CeCoGe3 (Fmm2, orthorhombic); r2SCAN meta-GGA; lattice constant c: 9.693 angstrom; D_calc: 7.773 g/cm³; average nearest-neighbor distance: 2.451 angstrom; mean nearest-neighbour distance of Ge: 2.300 angstrom
SrClBr (R-3m, rhombohedral), +1% (11-20) biaxial strain; r2SCAN meta-GGA; lattice constant c: 25.56 angstrom; D_calc: 3.561 g/cm³; average nearest-neighbor distance: 3.036 angstrom; minimum distance from Cl to its nearest neighbors: 2.984 angstrom; longest Cl bond length in the first coordination shell: 3.115 angstrom; out-of-plane strain ε_⊥ for the (11-20) orientation: -1.051 %
FeRh3Al2 (P4/mmm, tetragonal), uniaxial [100] strain of -1.5%; r2SCAN meta-GGA; lattice constant c: 9.045 angstrom; D_calc: 8.780 g/cm³; average nearest-neighbor distance: 2.568 angstrom; minimum distance from Fe to its nearest neighbors: 2.598 angstrom; longest Fe bond length in the first coordination shell: 2.598 angstrom; strain averaged over the two transverse directions: 0.474 %
ordered Ga0.5Al0.5N (P4/mmm, tetragonal), +1% (100) biaxial strain; r2SCAN meta-GGA; lattice constant c: 4.181 angstrom; D_calc: 5.755 g/cm³; average nearest-neighbor distance: 2.075 angstrom; minimum distance from N to its nearest neighbors: 2.075 angstrom; longest N bond length in the first coordination shell: 2.091 angstrom; out-of-plane strain ε_⊥ for the (100) orientation: -0.326 %
Na2PtI6 (R-3), -3% uniaxial strain along [11-20]; r²SCAN+D3(BJ); lattice constant c: 19.19 angstrom; D_calc: 5.359 g/cm³; average nearest-neighbor distance: 2.792 angstrom; minimum distance from Na to its nearest neighbors: 3.112 angstrom; longest Na bond length in the first coordination shell: 3.193 angstrom; strain averaged over the two transverse directions: 0.972 %
Na2HgO2 (I4/mmm, tetragonal), uniaxial [100] strain of -1%; DFT (PBEsol); lattice constant c: 13.37 angstrom; D_calc: 6.037 g/cm³; average nearest-neighbor distance: 2.129 angstrom; minimum distance from Na to its nearest neighbors: 2.338 angstrom; longest Na bond length in the first coordination shell: 2.422 angstrom; strain averaged over the two transverse directions: 0.164 % [lab value: unstrained Na2HgO2 (I4/mmm): a = 3.42, c = 13.32 Å (diffraction)]
kotulskite (PdTe) (P63/mmc), -1.2% uniaxial strain along [1-100]; r2SCAN meta-GGA; lattice constant c: 5.750 angstrom; D_calc: 8.955 g/cm³; average nearest-neighbor distance: 2.790 angstrom; minimum distance from Pd to its nearest neighbors: 2.790 angstrom; longest Pd bond length in the first coordination shell: 2.875 angstrom; strain averaged over the two transverse directions: 0.512 % [lab value: unstrained PdTe (NiAs type, P63/mmc): a = 4.13, c = 5.66 Å (composition may deviate from nominal); unstrained PdTe (kotulskite, nickeline type, P63/mmc): density 9.18 g/cm³]
Ta5Fe (P4/mmm, tetragonal), -2.4% (100) biaxial strain; r2SCAN meta-GGA; lattice constant c: 9.620 angstrom; D_calc: 16.08 g/cm³; average nearest-neighbor distance: 2.758 angstrom; minimum distance from Ta to its nearest neighbors: 2.702 angstrom; longest Ta bond length in the first coordination shell: 3.348 angstrom; out-of-plane strain ε_⊥ for the (100) orientation: 2.943 %
PbHgSe2 (R3m, rhombohedral); r²SCAN+rVV10 (remark: doubtful); lattice constant c: 23.97 angstrom
La2Mn2O3Te2 (I4/mmm), -1.6% biaxial strain in the (100) plane; HSE06 hybrid DFT; lattice constant c: 20.44 angstrom; D_calc: 6.461 g/cm³; average nearest-neighbor distance: 2.397 angstrom; minimum distance from La to its nearest neighbors: 2.367 angstrom; longest La bond length in the first coordination shell: 2.408 angstrom; out-of-plane strain ε_⊥ for the (100) orientation: 1.205 %
MoGeO2 (R-3m, rhombohedral), uniaxial [11-20] strain of -2%; r2SCAN meta-GGA; lattice constant c: 20.77 angstrom; D_calc: 7.151 g/cm³; average nearest-neighbor distance: 2.104 angstrom; minimum distance from O to its nearest neighbors: 2.101 angstrom; longest O bond length in the first coordination shell: 2.112 angstrom; strain averaged over the two transverse directions: 0.489 %
PbO2 (I41/amd), -3% biaxial strain in the (100) plane; r2SCAN meta-GGA; lattice constant c: 10.43 angstrom; D_calc: 8.596 g/cm³; average nearest-neighbor distance: 2.117 angstrom; minimum distance from Pb to its nearest neighbors: 2.114 angstrom; longest Pb bond length in the first coordination shell: 2.199 angstrom; out-of-plane strain ε_⊥ for the (100) orientation: 2.258 % [lab value: unstrained PbO2 (P42/mnm): density 9.37 g/cm³ (298 K)]